Calculated properties

When InGa4As3Sb2 in R3m is calculated with SevenNet-l3i5 (machine-learned potential), the C44 is 20.06 GPa, the Poisson's ratio (Hill) is 0.288, the empirical Vickers hardness estimate is 3.344 GPa, the v_L (polycrystal) is 3.756 km/s, the aggregate shear-wave velocity V_S is 2.048 km/s and the Debye temperature from elastic constants is 226.4 K. We ran EAM (force field) on MgCu5 in P-62m and found that its C44 is 28.11 GPa, its Poisson's ratio (Hill) is 0.411, its v_L (polycrystal) is 4.404 km/s, its aggregate shear-wave velocity V_S is 1.712 km/s and its Debye temperature from elastic constants is 239.0 K. When In3PSb2 in P3m1 is calculated with PET-MAD-S 1.6 (machine-learned potential), the C44 is 19.60 GPa, the Poisson's ratio (Hill) is 0.301, the empirical Vickers hardness estimate is 3.338 GPa, the v_L (polycrystal) is 3.794 km/s, the aggregate shear-wave velocity V_S is 2.023 km/s and the Debye temperature from elastic constants is 212.6 K. When CaAgSb in P63mc is calculated with PBEsol, the C44 is 37.80 GPa, the Poisson's ratio (Hill) is 0.262, the v_L (polycrystal) is 4.060 km/s, the aggregate shear-wave velocity V_S is 2.307 km/s and the Debye temperature from elastic constants is 264.6 K. When Lu3GeS2 in P-3m1 is calculated with PET-OMAD-S (machine-learned potential), the C44 is 56.95 GPa, the Poisson's ratio (Hill) is 0.349, the v_L (polycrystal) is 3.268 km/s, the aggregate shear-wave velocity V_S is 1.574 km/s and the Debye temperature from elastic constants is 193.3 K. We ran PET-OMat-S (machine-learned potential) on TiV2TaC4 in R3m and found that its C44 is 201.7 GPa, its Poisson's ratio (Hill) is 0.226, its v_L (polycrystal) is 8.092 km/s, its aggregate shear-wave velocity V_S is 4.818 km/s and its Debye temperature from elastic constants is 740.2 K. When In2Ga5Sb7 in R3m is calculated with PBEsol, the C44 is 23.79 GPa, the Poisson's ratio (Hill) is 0.272, the empirical Vickers hardness estimate is 3.907 GPa, the v_L (polycrystal) is 3.837 km/s, the aggregate shear-wave velocity V_S is 2.148 km/s and the Debye temperature from elastic constants is 228.4 K. We ran Stillinger-Weber (force field) on HgZnSSe in P63mc and found that its C44 is 25.63 GPa, its Poisson's ratio (Hill) is 0.323, its v_L (polycrystal) is 4.077 km/s, its aggregate shear-wave velocity V_S is 2.083 km/s and its Debye temperature from elastic constants is 240.9 K. We ran PET-OMAD-S (machine-learned potential) on scheelite-type YVO4 in I41/a and found that its C44 is 61.51 GPa, its Poisson's ratio (Hill) is 0.317, its v_L (polycrystal) is 6.933 km/s, its aggregate shear-wave velocity V_S is 3.589 km/s and its Debye temperature from elastic constants is 528.5 K. When YVO4 (I41/amd) is measured, the Poisson's ratio is 0.33 (single crystal, Nd-doped). We ran PBEsol on MnFe7 in Fm-3m (remark: doubtful) and found that its C44 is 226.6 GPa, its maximum spin magnetic moment on a single atom is 2.200 Bohr magnetons, its Poisson's ratio (Hill) is 0.251, its v_L (polycrystal) is 6.808 km/s, its aggregate shear-wave velocity V_S is 3.925 km/s and its Debye temperature from elastic constants is 597.2 K. When AuAlS2 in P42/m is calculated with MACE-MPA-0 (machine-learned potential), the C44 is 6.40 GPa, the Poisson's ratio (Hill) is 0.174, the v_L (polycrystal) is 1.953 km/s, the aggregate shear-wave velocity V_S is 1.227 km/s and the Debye temperature from elastic constants is 132.6 K. When CdInAsS in R3m is calculated with PET-OMAD-S (machine-learned potential), the C44 is 17.33 GPa, the Poisson's ratio (Hill) is 0.332, the v_L (polycrystal) is 4.008 km/s, the aggregate shear-wave velocity V_S is 2.009 km/s and the Debye temperature from elastic constants is 224.7 K. When Na2CdOTe in P4/mmm is calculated with SevenNet-0 (machine-learned potential), the C44 is 29.53 GPa, the Poisson's ratio (Hill) is 0.312, the v_L (polycrystal) is 3.934 km/s, the aggregate shear-wave velocity V_S is 2.058 km/s and the Debye temperature from elastic constants is 252.1 K. We ran SevenNet-l3i5 (machine-learned potential) on CdHfN2 in R-3m and found that its C44 is 14.32 GPa and its Poisson's ratio (Hill) is 0.385. When Be3Hg5S6Se2 in P3m1 is calculated with PET-OMat-S (machine-learned potential), the C44 is 17.66 GPa, the Poisson's ratio (Hill) is 0.355, the v_L (polycrystal) is 3.504 km/s, the aggregate shear-wave velocity V_S is 1.662 km/s and the Debye temperature from elastic constants is 196.6 K. When AlPS4 in I-4 is calculated with PET-OMat-S (machine-learned potential), the C44 is 20.66 GPa, the Poisson's ratio (Hill) is 0.234, the v_L (polycrystal) is 4.192 km/s, the aggregate shear-wave velocity V_S is 2.471 km/s and the Debye temperature from elastic constants is 283.9 K. We ran MACE-MPA-0 (machine-learned potential) on AlPbO3 in P-31m and found that its C44 is 3.85 GPa and its Poisson's ratio (Hill) is 0.235. When MgCd2Se3 in P-3m1 is calculated with PBEsol, the C44 is 37.16 GPa, the Poisson's ratio (Hill) is 0.282, the v_L (polycrystal) is 4.328 km/s, the aggregate shear-wave velocity V_S is 2.385 km/s and the Debye temperature from elastic constants is 283.4 K. We ran PET-OMAD-S (machine-learned potential) on MgY4Zn2Al in R-3m and found that its C44 is 22.12 GPa, its Poisson's ratio (Hill) is 0.287, its v_L (polycrystal) is 4.323 km/s, its aggregate shear-wave velocity V_S is 2.364 km/s and its Debye temperature from elastic constants is 275.1 K. When Cd3HgSeTe3 in R3m is calculated with PBEsol, the C44 is 12.16 GPa, the Poisson's ratio (Hill) is 0.353, the v_L (polycrystal) is 3.129 km/s, the aggregate shear-wave velocity V_S is 1.491 km/s and the Debye temperature from elastic constants is 156.1 K. We ran Stillinger-Weber (force field) on ordered Hg0.75Zn0.25Se0.5Te0.5 in R3m and found that its C44 is 16.87 GPa, its Poisson's ratio (Hill) is 0.345, its v_L (polycrystal) is 3.045 km/s, its aggregate shear-wave velocity V_S is 1.480 km/s and its Debye temperature from elastic constants is 160.7 K. When SrPtZn2 in R3m is calculated with PET-OMat-S (machine-learned potential), the C44 is 13.32 GPa, the Poisson's ratio (Hill) is 0.331, the v_L (polycrystal) is 3.251 km/s, the aggregate shear-wave velocity V_S is 1.633 km/s and the Debye temperature from elastic constants is 191.7 K. We ran HSE06 on HfPdAgIn in F-43m and found that its C44 is 76.04 GPa and its Poisson's ratio (Hill) is 0.381. When ZnPtO3 in R3c is calculated with MACE-MPA-0 (machine-learned potential), the C44 is 68.66 GPa, the largest normal-mode wavenumber at the simulation cell's Brillouin-zone center is 613.0 1/cm, the Poisson's ratio (Hill) is 0.351, the v_L (polycrystal) is 5.403 km/s, the aggregate shear-wave velocity V_S is 2.585 km/s and the Debye temperature from elastic constants is 389.1 K. When Hf2As3S in P4mm is calculated with MACE-MPA-0 (machine-learned potential), the C44 is 56.83 GPa, the Poisson's ratio (Hill) is 0.293, the v_L (polycrystal) is 4.581 km/s, the aggregate shear-wave velocity V_S is 2.478 km/s and the Debye temperature from elastic constants is 310.5 K. When MnSc2O in R3m is calculated with SevenNet-l3i5 (machine-learned potential) (remark: doubtful: it relaxed to a cell whose proportions differ from the given one's by over 8%), the C44 is 39.12 GPa, the Poisson's ratio (Hill) is 0.370, the v_L (polycrystal) is 8.089 km/s, the aggregate shear-wave velocity V_S is 3.673 km/s and the Debye temperature from elastic constants is 467.1 K. When Cs2AgBiBr6 in Fm-3m (at 1 GPa) is calculated with PBEsol, the C44 is 7.72 GPa, the Poisson's ratio (Hill) is 0.346, the v_L (polycrystal) is 3.004 km/s, the aggregate shear-wave velocity V_S is 1.459 km/s and the Debye temperature from elastic constants is 150.9 K. As measured, Cs2AgBiBr6 (Fm-3m) at ambient pressure has a C44 of 8.56 GPa (single crystal, inelastic X-ray scattering). We ran PET-OMat-S (machine-learned potential) on ordered In0.8Ga0.2P0.2As0.8 in R3m and found that its C44 is 24.88 GPa, its Poisson's ratio (Hill) is 0.274, its empirical Vickers hardness estimate is 4.219 GPa, its v_L (polycrystal) is 4.181 km/s, its aggregate shear-wave velocity V_S is 2.334 km/s and its Debye temperature from elastic constants is 255.3 K. When TiNbRu6 in P4/mmm is calculated with PET-OMAD-S (machine-learned potential), the C44 is 142.0 GPa, the Poisson's ratio (Hill) is 0.324, the v_L (polycrystal) is 6.050 km/s, the aggregate shear-wave velocity V_S is 3.088 km/s and the Debye temperature from elastic constants is 427.2 K. We ran MACE-MPA-0 (machine-learned potential) on La2AuO2 in I4/mmm and found that its C44 is 20.68 GPa and its Poisson's ratio (Hill) is 0.300. We ran LDA on NiAlP in F-43m and found that its C44 is 79.14 GPa, its Poisson's ratio (Hill) is 0.348, its v_L (polycrystal) is 6.781 km/s, its aggregate shear-wave velocity V_S is 3.277 km/s and its Debye temperature from elastic constants is 465.9 K. When ordered SnCdS0.5Se1.5 in R3m is calculated with MACE-MPA-0 (machine-learned potential), the C44 is 22.04 GPa, the Poisson's ratio (Hill) is 0.347, the v_L (polycrystal) is 3.554 km/s, the aggregate shear-wave velocity V_S is 1.720 km/s and the Debye temperature from elastic constants is 196.9 K.